Simulation summary

crystal & symmetry & system & functional & result & measured \\
\hline
BaMg2As2O8 & R-3, rhombohedral & 4.5 GPa & DD-r2SCANH & calculated smallest direct gap 7.637 eV & - \\
YLuAl2O6 & R-3, rhombohedral & - & HSE06 & calculated smallest direct gap 6.283 eV & - \\
HRhS2 & Pmn21, orthorhombic & +2% biaxial strain in (010), no Poisson relaxation & DD-RSH-CAM & calculated smallest direct gap 1.764 eV & - \\
ZnMoO4 (zinc molybdate) & P2/c, monoclinic & - & DD-r2SCANH & calculated smallest direct gap 4.029 eV & band gap = 3.17 eV (powder, diffuse reflectance) \\
Ba3Sc4O9 & R-3, rhombohedral & - & GW (G0W0@HSE06) & calculated smallest direct gap 5.903 eV & - \\
Cd2Zn3S2Se3 & Imm2, orthorhombic & ε = -2.25% along [010], all other strain components zero & HSE06 & calculated smallest direct gap 2.126 eV & - \\
Rb2K2Sr3CaAs4 & Fmm2 & - & HSE06 & calculated smallest direct gap 1.673 eV & - \\
In4BiSb3 & P-43m, cubic & under uniaxial strain of +0.8% in the [001] direction & CAM-B3LYP & calculated smallest direct gap 1.651 eV; strain energy per atom 0.448 meV per atom; uniaxial tensile stress (negative in compression) 0.446 GPa & - \\
CaAu2GeS2Se2 & C2, monoclinic & - & r2SCAN+D3(BJ) & calculated smallest direct gap 1.694 eV & - \\
KRbMg2P2 & P4mm, tetragonal & - & HSE06 & calculated smallest direct gap 2.396 eV & - \\
SrZnO2 & Cmcm & on the lattice of BaZnO2 & HSE06 & calculated smallest direct gap 3.132 eV & SrZnO2 (Pnma): band gap = 3.95 eV (nanostructure, optical absorption edge) \\
MgHg6Te7 & R3m, rhombohedral & - & HISS & calculated smallest direct gap 0.494 eV; directionally averaged hole effective mass (harmonic mean) 0.104 m_e & - \\
Ba2Cu2STeSe & Cm, monoclinic & -1% (001) biaxial strain & r2SCAN+D3(BJ)-ATM & calculated smallest direct gap 1.200 eV & - \\
TiSnO4 & I41md, tetragonal & - & r2SCAN+D3(BJ)-ATM & calculated smallest direct gap 2.207 eV & - \\
MgZn3O4 & P-4m2, tetragonal & - & PBE0 & calculated smallest direct gap 3.629 eV & MgZn3O4 (alloy, P63mc): band gap = 3.83 eV (film, optical absorption) \\
Li2TlAsI6 & R-3, rhombohedral & under uniaxial strain of -1% in the [0001] direction & HSE06 & calculated smallest direct gap 2.657 eV & - \\
Mg5SSe4 & I4/mmm, tetragonal & +1.5% (001) biaxial strain & GW (G0W0@r2SCAN) & calculated smallest direct gap 3.386 eV & - \\
SrBeSbH & P3m1, trigonal & under uniaxial strain of +1.5% in the [0001] direction & HSE06 & calculated smallest direct gap 2.769 eV; strain energy per atom 0.955 meV per atom; uniaxial tensile stress (negative in compression) 1.092 GPa & - \\
TaSe2H & R3m, rhombohedral & - & DSH & calculated smallest direct gap 2.893 eV & - \\
BeHF & I212121, orthorhombic & -3% biaxial strain in (100), no Poisson relaxation & r2SCANh & calculated smallest direct gap 8.039 eV & - \\
Al7PAs5Sb & R3m, rhombohedral & - & HSE06 & calculated smallest direct gap 1.503 eV & - \\
NaBC & P63/mmc, hexagonal & - & r2SCAN+D3(BJ) & calculated smallest direct gap 1.393 eV & - \\
CsCdP & P-6m2, hexagonal & - & HSE06 & calculated smallest direct gap 1.003 eV & - \\
MgHgZn3Se5 & R3m & - & HSE06 & calculated smallest direct gap 1.322 eV & - \\